* ordered Ba<sub>0.5</sub>Sr<sub>0.5</sub>GeSe<sub>2</sub> (space group P2/m), fixed BaSrSn<sub>2</sub>Se<sub>4</sub> cell: DD-PBE0 calculated minimum direct band gap 1.840 eV
* ordered Sc<sub>0.5</sub>In<sub>0.5</sub>N (space group P3m1), [0001] axis strained uniaxially by -1.2%: HSE06 calculated minimum direct band gap 1.790 eV
* CAtN (space group R3m): TASK calculated minimum direct band gap 4.941 eV
* C<sub>2</sub>H<sub>8</sub>N<sub>2</sub> (space group P2<sub>1</sub>/c), P = 2 GPa: DSH calculated minimum direct band gap 8.158 eV
* InSeCl (space group Pmmn), on the lattice of ScSeCl: HSE06+D3 calculated minimum direct band gap 1.562 eV, median optical transition energy E<sub>med</sub> 6.604 eV
* SnC (tin carbide) (space group P6<sub>3</sub>/mmc): revTPSS calculated minimum direct band gap 0.340 eV
* GaSbO<sub>4</sub> (gallium antimonate) (space group C2/m): HSE06 calculated minimum direct band gap 3.333 eV
* Pb<sub>2</sub>GeO<sub>4</sub> (lead orthogermanate) (space group Pnma), fixed Pb<sub>2</sub>SiO<sub>4</sub> cell: HSE06 calculated minimum direct band gap 3.983 eV
* YScC<sub>3</sub>N<sub>6</sub> (space group Cm): HSE06 calculated minimum direct band gap 3.483 eV, median optical transition energy E<sub>med</sub> 7.835 eV
* Ge (space group P43212), +1% biaxial strain in the (001) plane: r²SCANh calculated minimum direct band gap 1.042 eV
* C28H16S2 (space group P21/c), at 6 GPa: SCC-DFTB+LJ (tight binding) calculated minimum direct band gap 2.083 eV
* CaMoO<sub>4</sub> (calcium molybdate) (space group P4/nbm): HSE06 calculated minimum direct band gap 4.361 eV, median optical transition energy E<sub>med</sub> 8.915 eV; vs experimental value: CaMoO4 (I41/a): band gap 3.87 eV (powder, optical band gap)
* ordered MgS<sub>0.5</sub>Se<sub>0.25</sub>Te<sub>0.25</sub> (space group P3m1): GW (G0W0@PBE) calculated minimum direct band gap 2.786 eV
* ScBi<sub>3</sub>Sb<sub>2</sub>Te<sub>9</sub> (space group P3m1): r²SCAN+D3(BJ) calculated minimum direct band gap 0.540 eV
* BaTa<sub>2</sub>As<sub>2</sub>O<sub>11</sub> (space group R-3m), shear strain of +1.5% between the [1-100] and [11-20] directions: HSE06 calculated minimum direct band gap 4.301 eV
* La<sub>4</sub>PdPtN<sub>4</sub> (space group Cmmm): TASK calculated minimum direct band gap 0.252 eV